Computed values

Co3In2B2 (space group Cmmm)
functional: DFT-HSE06
DOS near E_F (about ±0.2 eV): 0.116 states/eV per atom
spin polarization P close to the Fermi level: 16.03 %
largest on-site spin moment: 1.404 Bohr magnetons

NbAuAl (space group Cmcm)
functional: DFT-HSE06
theoretical band gap: 0.00 eV

Be2Nb (space group P6/mmm)
functional: RPA@r2SCAN
E_f: -0.21 eV atom⁻¹
experiment: Be2Nb (Fd-3m): formation enthalpy -14.6 kcal/mol (298 K)

TiAl3-type VPd3, -1% biaxial strain in the (001) plane
functional: DFT-PBEsol
remark: without LO-TO splitting
ω_max(Γ): 234 cm-1

α-PbBiVO5, at 10 GPa
functional: DFT-PBEsol
theoretical band gap: 2.43 eV

AlB2N2P (space group I-4m2)
functional: vdW-DF3-opt1
cell volume per atom: 9.4 A^3/atom

MgCdZn2O4 (space group Pmm2)
functional: DFT-PBEsol
remark: without LO-TO splitting
ω_max(Γ): 546 cm-1

BaMgSe2 (space group Cmcm)
functional: DFT-PBEsol
orientationally averaged effective hole mass (harmonic average): 0.507 mₑ

SrCuO2 (space group Cmcm), at 2.5 GPa
functional: PET-MAD-S 1.6 (machine-learned potential)
lowest Γ-point phonon frequency excluding acoustic modes (imaginary reported as negative): 79.77 cm-1

NbWSeTe3 (space group P3m1)
functional: r2SCAN+rVV10
remark: doubtful: two programs disagree under rVV10
DOS near E_F (about ±0.2 eV): 0.576 states/eV per atom

Zr2N2O (space group C2/m)
functional: MACE-MPA-0 (machine-learned potential)
E_f: -2.08 eV atom⁻¹

Ba3OTe2 (space group P-3m1)
functional: DFT-PBEsol
E_f: -1.86 eV atom⁻¹

ZrS2 (space group Fd-3m)
functional: DFT-r2SCAN
maximum zone-centre phonon frequency ω_max of the modelled cell: 330.1 cm-1

ScPtNiSn (space group F-43m)
functional: DFT-PBEsol
lowest Γ-point phonon frequency excluding acoustic modes (imaginary reported as negative): 53.80 cm-1

Ti4MoPt (space group P4/mmm)
functional: HSE03
theoretical band gap: 0.00 eV

inverse Heusler Fe2CoSi (space group F-43m), +1.5% biaxial strain in the (001) plane
functional: PBEsol+DMFT
highest long-lived on-site d-electron moment in the paramagnetic (PM) phase: 2.426 Bohr magnetons
largest unscreened (instantaneous) d-shell local moment: 2.665 Bohr magnetons

SrAuSn2Si (space group I4mm)
functional: HSE12s
cell volume per atom: 24.6 A^3/atom

Hf2GaN (space group R3m)
functional: MACE-MPA-0 (machine-learned potential)
cell volume per atom: 15.6 A^3/atom

MgAs2O6 (space group P-31m)
functional: HSE06+BSE
binding energy of the first direct exciton: 0.544 eV
optical gap (lowest bright exciton): 5.082 eV
refractive index at 589 nm including excitonic effects: 1.873

MnFeCoSn (space group Pmmm)
functional: DFT-r2SCAN
remark: doubtful
E_f: 0.01 eV atom⁻¹

LiMgCuSn (space group F-43m), on the lattice of LiMgPtSn
functional: DFT-PBEsol
intrinsic resistivity at 300 K: 13.8 μΩ·cm

CaAuSi (space group P-6m2)
functional: DFT-PBEsol
remark: doubtful: it relaxed to a cell whose proportions differ from the given one's by over 8%
E_f: -0.69 eV atom⁻¹

Ba2AgSb (space group R3m)
functional: AK13
remark: doubtful
orientationally averaged effective hole mass (harmonic average): 1.385 mₑ

wurtzite ZnO (space group P63mc), +0.5% uniaxial strain along [1-100]
functional: DFT-r2SCAN
cell volume per atom: 11.8 A^3/atom
experiment: unstrained ZnO (P63mc): volume 11.90 Å³/atom (293 K, diffraction)